Calculated properties

[r²SCAN] monoclinic niobium pentoxide (Nb₂O₅) (space group C2/m): theoretical bandgap energy = 3.0 eV; vs measured: Nb2O5 (amorphous): band gap 3.4 eV
[MS2] rhombohedral Y₂PtAl₃ (space group R3̄m): formation energy from the elements = -0.8 eV/atom
[r²SCAN] monoclinic Sc₄SbTe₄ (space group C2/m), -3% strain along the [001] axis, no transverse cell relaxation: mean nearest-neighbour distance = 2.890 Å, shortest Te–X distance (X in the first shell) = 2.872 Å, longest Te bond length in the first coordination shell = 2.949 Å
[r²SCAN] cubic K₃SbTe₄ (space group I4̄3m): wavenumber of the lowest-lying optical phonon at the Brillouin zone centre (negative if imaginary) = 37.79 cm-1
[r²SCAN+rVV10] GeSe2 (space group P63mc), -3% biaxial strain in the (0001) plane: wavenumber of the lowest-lying optical phonon at the Brillouin zone centre (negative if imaginary) = 21.85 cm-1
[DD-r²SCANH] rock-salt MgSe (space group Fm-3m): theoretical bandgap energy = 3.3 eV; vs measured: MgSe (zincblende, F-43m): band gap 4.0 eV
[PET-OMAD-S (machine-learned potential)] tetragonal Li₂BeSiSe₄ (space group I4̄): wavenumber of the lowest-lying optical phonon at the Brillouin zone centre (negative if imaginary) = 72.44 cm-1
[r²SCAN] B20 PtAl (space group P213): a = 4.879 Å, mass density = 12.70 g/cc, mean nearest-neighbour distance = 2.603 Å, shortest interatomic distance involving Pt = 2.603 Å; vs measured: a = 4.855 Å (B20), density 12.8 g/cm³ (X-ray)
[GGA-PBEsol] orthorhombic hafnium germanate (HfGeO₄) (space group P2₁2₁2): hole conductivity effective mass (directional harmonic mean) = 1.473 m₀, Hill-averaged shear modulus G_H = 76.96 GPa, VRH Young's modulus = 205.4 GPa, Poisson's ratio (Voigt–Reuss–Hill average) = 0.335, aggregate compressional wave velocity V_P = 6.158 km/s
[GGA-PBEsol] In3Ga2AlSb6 (space group P3m1) (remark: without LO-TO splitting): top zone-centre optical mode = 305 cm-1
[GGA-PBEsol] rhombohedral Zr₃Nb₃Ir₂ (space group R32): bulk modulus = 191 GPa
[MACE-MPA-0 (machine-learned potential)] tetragonal BeHgSn₂As₄ (space group I4̄2m) (remark: without LO-TO splitting): top zone-centre optical mode = 494 cm-1
[PBEsol+U] cubic manganese hexafluorotitanate (MnTiF₆) (space group Fm3̄m): maximum spin magnetic moment on a single atom = 4.249 μ_B
[PET-MAD-S 1.6 (machine-learned potential)] ScBSe3 (space group R-3c): cell volume per atom = 22 Å³/atom
[PET-OMat-S (machine-learned potential)] wolframite-type zinc molybdate, (100) plane strained biaxially by -4.5% (remark: without LO-TO splitting): top zone-centre optical mode = 813 cm-1; vs measured: unstrained ZnMoO4 (P2/c): highest zone-centre phonon 878 cm⁻¹ (powder, FT-Raman)
[HSE] orthorhombic ordered Mg₀.₄Cd₀.₆S (space group Imm2), (100) plane strained biaxially by +1%: theoretical E_g^dir = 2.687 eV